With DFT-HSE06, we obtain for Ag3AsSe4 [P-43m] a volume of 27 Å³/atom.
With DFT-HSE06, we obtain for LaLuNb2O8 [I-4] a volume of 13 Å³/atom.
With MACE-MPA-0 (machine-learned potential), we obtain for Hf3TiIr4 [Imm2] a volume of 17 Å³/atom.
Calculations on HfZrS₂Se₂ [Cm] (uniaxial strain ε = +3% along [010]) with PET-MAD-S 1.6+D3(BJ) (machine-learned potential) yield a volume of 24 Å³/atom.
Calculations on Al5N2P3 [R3m] with DFT-r2SCAN yield a volume of 16 Å³/atom.
With DFT-PBEsol, we obtain for HfCoNiGa [Imm2] a volume of 13 Å³/atom.
Calculations on ZrGe [Fm-3m] with DFT-PBEsol yield a volume of 20 Å³/atom.
Calculations on Sc₃CoAl₃Ga₂ [P6̄2m] with DFT-r2SCAN yield a volume of 17 Å³/atom.
Calculations on Ruddlesden-Popper Ba₂SnO₄ (uniaxial strain ε = +4.5% along [100]) with PET-MAD-S 1.6 (machine-learned potential) yield a volume of 17 Å³/atom. In experiments on unstrained Ba2SnO4 (I4/mmm), the volume is 16.17 Å³/atom (diffraction).
Calculations on SnGe₃S₄ [Pm] with DFT (LDA) yield a volume of 20 Å³/atom.
With r2SCAN+D3(BJ), we obtain for CuC₄N₂H₄Cl₂ [C2/m] (under 6 GPa) a volume of 10 Å³/atom. Experiment gives CuC4N2H4Cl2 (C2/m) at ambient pressure a volume of 11.75 Å³/atom (295 K, diffraction).
With DFT-r2SCAN, we obtain for Sn₄S₂SeTe [C2/m] a volume of 27 Å³/atom.